With HSE06, we obtain for OsBe2Si in No. 216 a formation energy of 0.01 eV per atom.
With r2SCAN, we obtain for Hf3PdH2 in No. 47 a formation energy of -0.51 eV per atom.
With r²SCAN+rVV10, we obtain for Rb2NaInI6 in Fm-3m a formation energy of -1.19 eV per atom.
Calculations on CsPd2Se3 in R-3m with r²SCAN+rVV10 yield a formation energy of -0.72 eV per atom.
Calculations on LiCuZn in No. 74 with PBEsol yield a formation energy of -0.13 eV per atom.
With r²SCAN+rVV10, we obtain for wurtzite zinc telluride in No. 186 a formation energy of -0.53 eV per atom. Measurements on ZnTe (F-43m) find a formation enthalpy of -119.2 kJ/mol (experimental value from handbooks).
With r²SCAN+rVV10, we obtain for Li2CaTeI2 in No. 139 a formation energy of -1.52 eV per atom.
Calculations on Li3P2 in No. 139 with r2SCAN yield a formation energy of -0.58 eV per atom.
With r2SCAN, we obtain for CsCo2S2 in No. 139 a formation energy of -0.72 eV per atom.
With r²SCAN+D4, we obtain for Ti3H5Se8 in No. 2 a formation energy of -0.68 eV per atom.
Calculations on Zr2NBr2 in No. 164 with r²SCAN+rVV10 yield a formation energy of -1.70 eV per atom.
Calculations on CaBeSi in No. 187 with r²SCAN+rVV10 yield a formation energy of -0.38 eV per atom.
With PBEsol, we obtain for SrNb2O6 (strontium metaniobate) in No. 12 a formation energy of -2.91 eV per atom.
Calculations on ordered ZrSe1.5S1.5 in No. 6 with HSE06+D3 yield a formation energy of -1.32 eV per atom.
With r²SCAN+rVV10, we obtain for CuTiS2 in P63mc a formation energy of -1.13 eV per atom.
Calculations on BaBeP in No. 187 with PBEsol yield a formation energy of -0.70 eV per atom.